DFT results

BiScS3 in #161, -0.8% [1-100] uniaxial strain by r²SCAN → volume 23.9 Å³/atom
Sc6Mg2N in #225 by PBEsol → volume 20.6 Å³/atom
GaIn3Te2Se2 in #160 by r²SCAN+D3(BJ) → volume 31.3 Å³/atom
AgAl5 in C2/m by r²SCAN → volume 16.3 Å³/atom
GeP in #164 by LDA (remark: doubtful: it relaxed to a cell whose proportions differ from the given one's by over 8%) → volume 19.0 Å³/atom; vs experiment: GeP (C2/m): volume = 20.75 Å³/atom (90 K, diffraction)
LiF, (110) biaxial strain, ε = -1.6% by r²SCAN → volume 7.7 Å³/atom; vs experiment: unstrained LiF (Fm-3m): volume = 8.17 Å³/atom (diffraction)
VH4O2Cl2 in #12 by PBEsol (remark: not the ground state) → volume 12.3 Å³/atom
Cd2HgCu2S5 in R3m by HSE06 → volume 22.1 Å³/atom